vdW-DF-cx run on lanthanum cobalt germanide (LaCoGe3) in I4mm finished: net magnetization = 0.00 Bohr magnetons per atom
revPBE run on delafossite CuAlO2 in R-3m finished: volume per atom = 10.5 Å³ per atom [observed: volume 10.04 Å³/atom (diffraction)]
PET-OMATPES (a learned potential that was trained on r2SCAN), at its own relaxed structure and not DFT's run on tungsten oxide (W18O49) in P2/m finished: volume per atom = 13.3 Å³ per atom [observed: volume 13.16 Å³/atom (diffraction)]
BEEF-vdW run on rock-salt NaCl finished: zone-centre transverse optical phonon frequency = 156 cm^-1 [observed: zone-centre TO phonon 165 cm⁻¹ (300 K, absorption spectra)]
BLYP run on wurtzite ZnO in P6_3mc (remark: the highest of several in any direction) finished: ω_LO(q → 0) = 509 cm^-1 [observed: zone-centre LO phonon 590 cm⁻¹ (wurtzite)]
r2SCAN+D4 run on NdGaO3 in Pnma (remark: without LO-TO splitting) finished: highest phonon wavenumber at q = 0 (without LO–TO splitting) = 704 cm^-1
revPBE+D3 run on europium palladium silicide (EuPd2Si2) in I4/mmm finished: formation enthalpy = -0.89 eV per atom
B3LYP run on cesium indium telluride (CsInTe2) in C2/c, geometry optimized at the r²SCAN+rVV10 level finished: theoretical bandgap = 2.61 eV [observed: CsInTe2 (I4/mcm): band gap 2.16 eV]
PBEsol run on cesium copper zirconium sulfide (CsCuZrS3) in Cmcm finished: formation enthalpy = -1.34 eV per atom
revPBE+D3 run on zinc tantalum oxide (ZnTa2O6) in P4_2/mnm finished: volume per atom = 11.6 Å³ per atom [observed: ZnTa2O6 (Pbcn): volume 11.32 Å³/atom (diffraction)]
PBEsol run on calcite CaCO3 in R-3c finished: formation enthalpy = -2.35 eV per atom [observed: formation enthalpy -1206.9 kJ/mol (298 K)]
revTPSS run on double perovskite La2MgTiO6 finished: volume per atom = 12.2 Å³ per atom [observed: volume 12.10 Å³/atom (diffraction)]
PBE0 run on rock-salt MnO finished: frequency of the highest optical mode at Γ with LO–TO splitting = 545 cm^-1, ω_LO(q → 0) = 545 cm^-1 [observed: zone-centre LO phonon 550 cm⁻¹ (rocksalt, 298 K, IR reflectance)]
AM05 run on Cs2MgGe3Se8 in P2_12_12_1 finished: volume per atom = 34.3 Å³ per atom [observed: volume 30.95 Å³/atom (293 K, diffraction)]
r2SCAN+D4 run on Cu3SbSe4 in I-42m finished: isotropic shear modulus = 23.8 GPa, Young's modulus (isotropic average) = 63.8 GPa, Poisson coefficient ν in the isotropic approximation = 0.343, c11 = 88.1 GPa, c12 = 58.2 GPa, c13 = 57.9 GPa [observed: shear modulus 19 GPa (298 K), Young's modulus 53 GPa (298 K), Poisson's ratio 0.3 (polycrystal, 96.6% dense, 295 K, from measured sound velocities)]
HSE06 run on orthorhombic ZnSiN2 in Pna2_1 finished: volume per atom = 10.3 Å³ per atom